* SnGeSi4 (P3m1), external pressure of 1 GPa: PET-OMat-S (machine-learned potential) mean κ_lat (T = 300 K) 37.47 W/m-K, phonon thermal conductivity κph in the plane normal to c at 300 K 43.74 W/m-K, κph ∥ c at 300 K 24.93 W/m-K, isotopically pure lattice thermal conductivity κ_pure at 300 K, averaged over x, y and z 42.84 W/m-K
* B1 AlN: DFT-PBEsol mean κ_lat (T = 300 K) 75.75 W/m-K, isotopically pure lattice thermal conductivity κ_pure at 300 K, averaged over x, y and z 75.82 W/m-K [measured: AlN (P63mc): thermal conductivity 170 W/(m K) (packaging ceramic)]
* ZnBeS2 (P-4m2), uniaxially strained by -1.5% along [001]: DFT-r2SCAN mean κ_lat (T = 300 K) 29.40 W/m-K, phonon thermal conductivity κph in the plane normal to c at 300 K 32.51 W/m-K, κph ∥ c at 300 K 23.20 W/m-K, isotopically pure lattice thermal conductivity κ_pure at 300 K, averaged over x, y and z 32.32 W/m-K
* HgCd2S3 (P63mc): PET-MAD-S 1.6 (machine-learned potential) mean κ_lat (T = 300 K) 1.794 W/m-K, phonon thermal conductivity κph in the plane normal to c at 300 K 2.120 W/m-K, κph ∥ c at 300 K 1.142 W/m-K, isotopically pure lattice thermal conductivity κ_pure at 300 K, averaged over x, y and z 1.826 W/m-K
* Al4GaN5 (R3m), external pressure of 8 GPa: PET-OMat-S (machine-learned potential) mean κ_lat (T = 300 K) 150.2 W/m-K, phonon thermal conductivity κph in the plane normal to c at 300 K 190.3 W/m-K, isotopically pure lattice thermal conductivity κ_pure at 300 K, averaged over x, y and z 156.1 W/m-K
* GaSb: DFT-r2SCAN mean κ_lat (T = 300 K) 39.59 W/m-K, isotopically pure lattice thermal conductivity κ_pure at 300 K, averaged over x, y and z 40.67 W/m-K [measured: thermal conductivity 40 W/(m K) (300 K)]
* In2GaN3 (P-3m1), at 5 GPa: PET-MAD-S 1.6 (machine-learned potential) mean κ_lat (T = 300 K) 6.066 W/m-K, phonon thermal conductivity κph in the plane normal to c at 300 K 5.697 W/m-K, κph ∥ c at 300 K 6.803 W/m-K, isotopically pure lattice thermal conductivity κ_pure at 300 K, averaged over x, y and z 6.077 W/m-K
* rhombohedral AlLaO3: PET-OMAD-S (machine-learned potential) mean κ_lat (T = 300 K) 6.185 W/m-K, phonon thermal conductivity κph in the plane normal to c at 300 K 5.720 W/m-K, κph ∥ c at 300 K 7.117 W/m-K, isotopically pure lattice thermal conductivity κ_pure at 300 K, averaged over x, y and z 6.190 W/m-K [measured: thermal conductivity 0.32 W/(cm K) (single crystal, substrate at superconducting YBCO bolometer operating temperature)]
* CuAu-I ordered InGaAs2 (P-4m2), +3% uniaxial strain along [001]: DFT-r2SCAN mean κ_lat (T = 300 K) 20.53 W/m-K, phonon thermal conductivity κph in the plane normal to c at 300 K 21.01 W/m-K, κph ∥ c at 300 K 19.57 W/m-K, isotopically pure lattice thermal conductivity κ_pure at 300 K, averaged over x, y and z 20.65 W/m-K [measured: unstrained In0.5Ga0.5As (alloy, F-43m): thermal conductivity 0.05 W/(cm K) (polycrystal, lattice part, minimum of the alloy series)]
* delafossite InCuO2 (R-3m), uniaxially strained by -0.5% along [0001]: PET-MAD-S 1.6+D3(BJ) (machine-learned potential) mean κ_lat (T = 300 K) 17.23 W/m-K, phonon thermal conductivity κph in the plane normal to c at 300 K 14.68 W/m-K, κph ∥ c at 300 K 22.35 W/m-K, isotopically pure lattice thermal conductivity κ_pure at 300 K, averaged over x, y and z 17.56 W/m-K
* Be2SSe (P-4m2), at 4 GPa: PET-OMat-S (machine-learned potential) mean κ_lat (T = 300 K) 101.3 W/m-K, phonon thermal conductivity κph in the plane normal to c at 300 K 112.4 W/m-K, κph ∥ c at 300 K 79.07 W/m-K, isotopically pure lattice thermal conductivity κ_pure at 300 K, averaged over x, y and z 144.0 W/m-K
* Al4PAs3 (Amm2), at 4 GPa: PET-OMAD-S (machine-learned potential) mean κ_lat (T = 300 K) 37.97 W/m-K, isotopically pure lattice thermal conductivity κ_pure at 300 K, averaged over x, y and z 37.97 W/m-K